Simulation summary

DFT (r2SCAN) predicts that PdCdBi (space group F-43m, #216) has a ΔH_f of -0.28 eV atom⁻¹.

DFT (r2SCAN) predicts that LiFe2Co2P12 (space group C2/m, #12) has a density of 4.38 g/cm3, a formation energy ΔE_cp relative to the most competing phases of 20 meV atom⁻¹, a cohesive energy of 4.05 eV atom⁻¹ and a density of states at the Fermi level of 0.28 per eV per atom.

DFT (r2SCAN) gives ThZn2Al2 (space group I4/mmm, #139) a density of 7.30 g/cm3, a formation energy ΔE_cp relative to the most competing phases of -63 meV atom⁻¹, a cohesive energy of 3.65 eV atom⁻¹ and a density of states at the Fermi level of 0.30 per eV per atom.

DFT (r2SCAN) predicts that RbPt2Be2 (space group I4/mmm, #139) has a ΔH_f of -0.22 eV atom⁻¹.

r2SCAN+D4 gives Bi2HgS4 (space group Fd-3m) a hole effective mass in the heaviest direction of 1.62 mₑ, a splitting between the top two valence bands at the VBM of 0.00 eV and a N_v*K* (holes) of 7.4.

r2SCAN+U predicts that CrF2 (space group P21/c) has a density of 3.81 g/cm3 and a formation energy ΔE_cp relative to the most competing phases of 14 meV atom⁻¹. When it is measured, the density is 3.79 g/cm³ (298 K).

PET-OMAD predicts that HfTi2W5 (space group I4/mmm, #139) has a thermal pressure coefficient at room temperature from a machine-learning potential of 4.39 MPa/K.

DFT (r2SCAN) predicts that LiSr2Pt2 (space group Immm, #71) has a density of 8.11 g/cm3, a formation energy ΔE_cp relative to the most competing phases of -8 meV atom⁻¹, a cohesive energy of 4.08 eV atom⁻¹ and a density of states at the Fermi level of 0.34 per eV per atom.

r2SCAN+rVV10 predicts that CsCuCdI6 (space group P2) has a computed Kane energy E_P of the lowest direct interband transition of 2.76 eV.

HSE06+D3 gives InBr (space group I41/amd, #141) a ΔH_f of -0.68 eV atom⁻¹. When InBr (Cmcm) is measured, the formation enthalpy is -175.3 kJ/mol (298.15 K).

DFT (r2SCAN) predicts that CsBiF6 (space group R-3) has a density of 5.05 g/cm3, a formation energy ΔE_cp relative to the most competing phases of -128 meV atom⁻¹ and a cohesive energy of 3.44 eV atom⁻¹.

r2SCAN+rVV10 gives Rb2PbSnBr6 (space group Fm-3m, #225) a mean atomic volume of 39.3 Å3/atom.

DFT (r2SCAN) gives Pb2CdWO6 (space group R3, #146) a density of 9.45 g/cm3, a formation energy ΔE_cp relative to the most competing phases of 11 meV atom⁻¹ and a cohesive energy of 4.91 eV atom⁻¹.

r2SCAN+rVV10 gives BaAlGeH (space group P3m1) a ΔH_f of -0.66 eV atom⁻¹.

DFT (r2SCAN) predicts that Zr2Rh (space group I4/mcm) has a net magnetic moment μ of 0.00 μB per atom.

DFT-LDA predicts that PdSiSe (space group P213) has a ΔH_f of -0.49 eV atom⁻¹.

hybrid DFT (HSE06) gives NbHS2 (space group R3m, #160) a computed direct band gap of 2.71 eV.

Boltzmann transport with scattering in proportion to the density of states (r2SCAN's bands fitted to HSE06's, with spin-orbit coupling) gives TlScTe2 (space group R-3m, #166) (temperature: 600, bands: hse06, doping: 20) a Seebeck coefficient at 600 K and an electron concentration of 10²⁰ cm⁻³ with a scattering rate proportional to the density of states of -226 μV/K and a thermopower at p = 10²⁰ cm⁻³ and T = 600 K with a scattering rate proportional to the density of states of 21 μV/K.

hybrid DFT (HSE06) predicts that CaHgO2 (space group R-3m, #166) has a net magnetic moment μ of 0.00 μB per atom.

DFT (r2SCAN) gives NbCoSi (space group Pnma, #62) a net magnetic moment μ of 0.00 μB per atom.

a learned potential, at 300 K with vibrations, on a structure that the potential relaxed and DFT didn't gives Cu2S (space group Pbcm, #57) a MLIP atomic volume at room temperature with phonon contributions of 15.97 Å3/atom. In experiments on Cu2S (P43212), the volume is 15.02 Å³/atom (diffraction).

hybrid DFT (HSE06) predicts that Ga2S3 (space group C2/c, #15) has a computed band gap E_g of 3.25 eV. When Ga2S3 (Cc) is measured, the band gap is 3.2 eV.

r2SCAN+D4 gives HfSe2 (space group R-3m) a ΔH_f of -1.53 eV atom⁻¹.

r2SCAN, from the Fermi surface gives FeP3 (space group Pnma, #62) a ⟨ħω_p⟩ of 1.14 eV.